DFT-PBE gives Zn substituting for Al (site 1 of 2) in NbNiAl2 (I-4m2) (1 in 18) a lattice parameter along the a axis of 3.818 Å, a length of lattice vector c of 8.125 Å, an average distance from the dopant site to its 12 nearest neighbors of 2.745 Å and a per-atom volume change ΔV/V_0 of -0.163 %. DFT-PBE predicts that the (10-10) trigonal Sn3SSe2 surface (P-3m1, trigonal) (10.8 Å thick film) has a CBM depth below vacuum of 4.2 eV. GLLB-SC gives monoclinic ZrSSe (C2/m, monoclinic) a CBM effective mass of 0.68 m_e. PET-MAD-S 1.6 (machine-learned potential) predicts that orthorhombic ordered Zn0.75Cd0.25Se0.5S0.25Te0.25 (Pmm2, orthorhombic) has a VRH shear modulus G of 24.88 GPa, a polycrystalline Young's modulus (Hill) of 64.94 GPa, a highest Γ-point phonon frequency of the simulation cell of 298.1 cm-1, a ΔE_mix vs. Pmm2 Cd4Se2STe and Pmm2 Zn4Se2STe of -0.559 meV per atom, a Poisson's ratio ν_H in the Hill approximation of 0.305 and an isotropic aggregate V_P of 4.106 km/s. PET-OMAD-S (machine-learned potential) predicts that Ga substituting for Ge in WGe2 (I4/mmm) (1 in 18) has an energy of substitution of -0.1 eV. MACE-MPA-0 (machine-learned potential) predicts that the (100) surface of In4AlP4Sb (I-4) (9.3 Å film) has a γ_surf of 0.7 J/m². r2SCAN+rVV10 predicts that rhombohedral NiO8ICl (R3, rhombohedral) has a net magnetization of 0.2 μB per atom. DFT (r2SCAN) gives the (010) orthorhombic GaAl2P2As surface (Imm2, orthorhombic) (3.9 Å thick film) a γ_surf of 0.7 J/m². DFT (LDA) predicts that a (001) film of Co3Se4 (about 11 Å thick) has a calculated bandgap of 0.0 eV. DFT-PBEsol gives Fe2CoPd (Cmcm) a lattice parameter along the a axis of 5.779 Å, a b lattice parameter of 8.345 Å, a length of lattice vector c of 4.052 Å, a theoretical density of 9.418 g/cm^3, a mean nearest-neighbour distance of 2.440 Å and a shortest interatomic distance of 2.411 Å. PBE+D3(BJ) predicts that SnO (Pmn21) has a volume of 19 Å³/atom. Measurements on SnO (P4/nmm) find a volume of 17.48 Å³/atom (diffraction). DFT (r2SCAN) gives a substitutional boron atom (site 2 of 2) in R8 germanium (1 of 32 replaced) a lattice parameter along the a axis of 9.749 Å, a length of lattice vector c of 5.899 Å, an average distance from the dopant site to its 4 nearest neighbors of 2.162 Å and a per-atom volume change ΔV/V_0 of -3.054 %. r2SCAN+D3(BJ) predicts that monoclinic ordered Sb2S1.5Te1.5 (P21/m, monoclinic) has an average nearest-neighbor distance for tellurium atoms of 2.865 Å. DFT-PBEsol gives oxygen-site nitrogen (site 1 of 2) in tetragonal BaEuTi2O6 (barium europium titanium oxide) (P4/mmm, tetragonal) (8.33% N doping) a D(E) averaged from about 0.4 eV below to about 0.4 eV above E_F of 0.319 states/eV per atom, a spin polarization around the Fermi energy of 99.22 %, a total spin magnetic moment of the cell of 13 Bohr magnetons and a maximum local spin moment of 6.310 Bohr magnetons. PBE+D3(BJ) predicts that a neutral magnesium vacancy defect (next to 2 P and 2 Se) in tetragonal Mg4P2Se (P4/mmm, tetragonal) (supercell of 28 atoms) has a D(E) averaged from about 0.4 eV below to about 0.4 eV above E_F of 0.450 states/eV per atom. SevenNet-0 (machine-learned potential) gives orthorhombic ordered Hf0.5Zr0.5GeO4 (C222, orthorhombic) a bulk modulus K of 166 GPa.